DFT-PBEsol gives RbCsH2Te2 (P21/m, no. 11) (2 + 2 superlattice) a volume of 35.2 Å³ per atom. HSEsol predicts that Pt2TiZrSi4 (C2/m, no. 12) (2 + 2 superlattice) has a volume of 15.5 Å³ per atom. MACE-MPA-0 (machine-learned potential) predicts that PdNi2 (P-3m1) has a volume of 12.6 Å³ per atom. PET-OMAD-S (machine-learned potential) gives Hf4ZrTiN2 (Cmmm) (2 + 2 superlattice) a volume of 16.6 Å³ per atom. AFQMC gives B1 KCl a volume of 30.2 Å³ per atom. Experiment gives it a volume of 30.94 Å³/atom (diffraction). DFT-PBEsol gives RhCoCr6 (P-4m2, no. 115) (2 + 2 superlattice) a volume of 11.4 Å³ per atom. DFT-PBEsol predicts that Ga (Cmcm, no. 63) has a volume of 17.9 Å³ per atom. Experimentally, it has a volume of 18.68 Å³/atom (257 K, diffraction). DFT-PBEsol gives MnCrP2 (Pmn21, no. 31) a volume of 11.5 Å³ per atom.